DFT (PBE) run on TiVO3 in R3c finished: cell length a = 5.020 angstrom, c = 14.19 angstrom, ρ = 4.722 g/cm³, average nearest-neighbour interatomic distance = 1.978 angstrom
PBE+U run on TiZr3O8 in C222, no. 21, biaxial ε∥ = -1.5%, (100) plane (remark: doubtful: it includes the strain energy of another functional's geometry) finished: energy difference ΔE with respect to the unstrained lattice = 8.471 meV atom⁻¹
hybrid DFT (HSE06) run on CdCl2-type CoCl2 in R-3m, +1.6% uniaxial strain along [11-20] finished: calculated band gap = 4.17 eV; vs measured: unstrained CoCl2 (R-3m): optical gap 3.35 eV (single crystal, charge-transfer absorption edge)
DFT (PBEsol) run on GeSi7 in R3m, -1.5% biaxial strain in the (0001) plane finished: out-of-plane strain ε⊥ for the (0001) orientation = 0.696 %
HSE06@PBE run on InGa6AlN8 in Cm finished: calculated band gap = 2.74 eV
GLLB-SC run on Al2Ga4P3Sb3 in P-4m2, no. 115, +1.2% [110] uniaxial strain finished: average electron effective mass = 0.09 m_e
PET-OMat-S (machine-learned potential) run on BAlAs2 in P3m1, no. 156 finished: E_f = 0.00 eV per atom
DFT (PBE) run on Sc2YN3 in C2/m, no. 12, biaxial ε∥ = +0.5%, (001) plane (remark: doubtful: the gap is so narrow that the bands may be crossed or inverted) finished: calculated direct gap Eg,dir = 0.759 eV
DFT (PBE) run on CuZr in Cm, -2% biaxial strain in the (100) plane finished: cell length a = 6.674 angstrom, unit-cell parameter b = 8.117 angstrom, c = 5.303 angstrom, ρ = 7.358 g/cm³, average nearest-neighbour interatomic distance = 2.626 angstrom, minimum distance from Zr to its nearest neighbors = 2.682 angstrom; vs measured: unstrained CuZr (amorphous, metallic glass): density 7.33 g/cm³
PBE0 run on Al5YN6 in R32, no. 155 finished: calculated direct gap Eg,dir = 4.016 eV
DFT (PBE) run on Al2InSb3 in P3m1, no. 156 finished: atomic volume = 32.2 Å³/atom
DFT (PBE) run on HgZnSeTe in Pmm2, no. 25 finished: atomic volume = 30.0 Å³/atom
PBE+SOC run on ZrSSe in P3m1, no. 156 finished: calculated direct gap Eg,dir = 1.077 eV
DFT (r2SCAN) run on Al2AsSb in P4/mmm, no. 123, external pressure of 1 GPa finished: electronic density of states near the Fermi level (within about 0.2 eV) = 0.492 states/eV per atom
DFT (PBE) run on GaAl4InN6 in P3m1, no. 156 finished: orientationally averaged effective hole mass (harmonic average) = 0.781 m_e
MACE-MPA-0+D3(BJ) (machine-learned potential) run on ZnSnO3 in R3m finished: lowest zone-centre optic mode frequency (negative when imaginary) = 117.6 cm⁻¹
r2SCAN+D3(BJ) run on MnC2O6 in P21/c finished: minimum distance from O to its nearest neighbors = 1.267 angstrom, distance from O to its farthest first-shell neighbor = 1.299 angstrom
r2SCAN+D3(BJ) run on AlGa2BN4 in Pmm2, no. 25 finished: E_f = -0.42 eV per atom
DFT (r2SCAN) run on ZnMg3O4 in P4/mmm, no. 123 finished: E_f = -2.61 eV per atom
GLLB-SC run on TiHf2GeO8 in P2, no. 3, +1.5% [001] uniaxial strain finished: calculated direct gap Eg,dir = 5.459 eV
DFT (PBE) run on V2Nb3TaN6 in P3m1, no. 156, biaxial ε∥ = +1.5%, (0001) plane finished: atomic volume = 10.5 Å³/atom
DFT (PBEsol) run on Cu2MnBa in P4/mmm, no. 123 finished: E_f = 0.36 eV per atom
PW91 run on AlCr2VO6 in R3, no. 146, biaxial ε∥ = +2%, (0001) plane (remark: not the ground state) finished: magnetization M = 0.80 Bohr magnetons per atom
DFT (PBEsol) run on Nb2BiCsO7 in P4/mmm, no. 123 finished: average electron effective mass = 0.52 m_e